Simulation summary

HSE06 + spin-orbit coupling run on Ca₂HfO₄ [Pbam, no. 55], conduction electrons finished: thermopower S with 1e+18 carriers/cm³ at 300 K = -449 μV K⁻¹, thermopower S with 1e+19 carriers/cm³ at 300 K = -255 μV K⁻¹, thermopower S with 1e+20 carriers/cm³ at 300 K = -95 μV K⁻¹, thermopower S with 1e+21 carriers/cm³ at 300 K = -26 μV K⁻¹
r2SCAN+rVV10 run on Bi₂CuF₁₂ [P-1, no. 2] finished: vibrational Helmholtz free energy at 50 K = 49 meV per atom, vibrational Helmholtz free energy at 100 K = 46 meV per atom, vibrational Helmholtz free energy at 200 K = 31 meV per atom, vibrational Helmholtz free energy at 298 K = 8 meV per atom, vibrational Helmholtz free energy at 600 K = -104 meV per atom, vibrational Helmholtz free energy at 1000 K = -309 meV per atom
r2SCAN+rVV10 run on SnGe₇Te₈ [R3m, no. 160] finished: average on-site harmonic force constant for tin = 69 N/m, average on-site harmonic force constant for germanium = 61 N/m, average on-site harmonic force constant for tellurium = 77 N/m
DFT (r2SCAN) run on β-SbO2 [C2/c] finished: vibrational Helmholtz free energy at 50 K = 68 meV per atom, vibrational Helmholtz free energy at 100 K = 66 meV per atom, vibrational Helmholtz free energy at 200 K = 57 meV per atom, vibrational Helmholtz free energy at 298 K = 41 meV per atom, vibrational Helmholtz free energy at 600 K = -45 meV per atom, vibrational Helmholtz free energy at 1000 K = -214 meV per atom
DFT (r2SCAN) run on Hf6Al2N [Fm-3m] finished: maximum phonon wavenumber = 501 cm-1, first moment of the normalized phonon density of states = 181 cm-1, Debye temperature from the mean phonon frequency = 348 K, widest phononic band gap = 222 cm-1, phonon zero-point energy EZP = 33.8 meV per atom, cv at 298 K = 0.181 J/g·K
DFT (r2SCAN) run on MgInGaF₆ [P312, no. 149] finished: position of the strongest Raman peak = 519 cm-1, percent area of the most intense Raman band = 60, differential Raman cross section per unit volume of the strongest line = 69 ×10⁻⁹ per cm per sr, total Raman scattering efficiency = 110 ×10⁻⁹ per cm per sr, isotropic average of the electronic dielectric tensor = 2.43
r2SCAN+rVV10 run on orthorhombic germanium selenide finished: pressure coefficient of the highest-frequency mode = -1.4 cm-1/GPa, mode Grüneisen parameter γ of the highest optical phonon = -0.16, min. Grüneisen γ (modes ≥ 50 cm-1) = -0.68, bulk modulus = 26 GPa; vs lab value: bulk modulus 37.9 GPa
DFT (r2SCAN) run on SrSnS₃ [Pnma, no. 62], at 600 K finished: heat-carrier mean free path (median) = 9.4 nm, median group velocity vg of the heat carriers = 2.3 km/s, median relaxation time of heat-carrying phonons = 3.9 ps
DFT (r2SCAN) run on InGa₇O₁₂ [P-1, no. 2] finished: position of the strongest Raman peak = 191 cm-1, percent area of the most intense Raman band = 18, differential Raman cross section per unit volume of the strongest line = 27 ×10⁻⁹ per cm per sr, total Raman scattering efficiency = 150 ×10⁻⁹ per cm per sr, isotropic average of the electronic dielectric tensor = 3.81
r2SCAN and r2SCAN+rVV10 run on W2MoSe6 [P-6m2] (remark: signs depend on the cell's orientation) finished: linear electrooptic coefficient r22 (ionic term) = 0.01 pm/V
r2SCAN + spin-orbit coupling run on Sr₃Ti₂O₅F₄ [I4/mmm, no. 139], hole carriers finished: (PF/τ)_max (300 K) = 9.2 ×10¹⁰ W/(m K² s), (PF/τ)_max (600 K) = 20 ×10¹⁰ W/(m K² s), (PF/τ)_max (900 K) = 30 ×10¹⁰ W/(m K² s)
r2SCAN+rVV10 run on Ni₂PtS₆ [C2/m, no. 12] finished: r.m.s. amplitude of vibration of nickel parallel to the a axis at 298 K = 0.095 Å, rms displacement of Ni along the b axis at 298 K = 0.070 Å, Ni c-axis RMS displacement at 298 K = 0.080 Å, r.m.s. amplitude of vibration of platinum parallel to the a axis at 298 K = 0.090 Å, rms displacement of Pt along the b axis at 298 K = 0.062 Å, Pt c-axis RMS displacement at 298 K = 0.079 Å